α-ThSi2-type lanthanum digermanide, ε_[001] = +1%, uniaxial by r²SCAN (remark: without LO-TO splitting) => highest-frequency Γ mode without LO–TO splitting 201 1/cm
hexagonal Sb2Te (P-3m1, No. 164) by LDA (remark: without LO-TO splitting) => highest-frequency Γ mode without LO–TO splitting 170 1/cm; vs measured: Sb2Te (P-3m1): highest zone-centre phonon 162 cm⁻¹ (film, Raman at room temperature)
chalcopyrite silver aluminium diselenide (I-42d, No. 122) by PBEsol (remark: without LO-TO splitting) => highest-frequency Γ mode without LO–TO splitting 352 1/cm
In2AlGaAs2Sb2 (Pm, No. 6) by SG4 (remark: without LO-TO splitting) => highest-frequency Γ mode without LO–TO splitting 329 1/cm
cadmium diarsenide (CdAs2) (I4122, No. 98), under uniaxial strain of -2.25% in the [110] direction, other dimensions fixed by r²SCAN (remark: without LO-TO splitting) => highest-frequency Γ mode without LO–TO splitting 259 1/cm
Hg4SSe2Te (Pmm2, No. 25) by MACE-MPA-0 (machine-learned potential) (remark: without LO-TO splitting) => highest-frequency Γ mode without LO–TO splitting 206 1/cm
Ca4HgO5 (I4/m, No. 87), using the Cd4HgO5 cell parameters by r²SCAN (remark: without LO-TO splitting) => highest-frequency Γ mode without LO–TO splitting 421 1/cm
LaAuSn (P63mc), +1% biaxial strain in the (0001) plane by PBEsol (remark: without LO-TO splitting) => highest-frequency Γ mode without LO–TO splitting 150 1/cm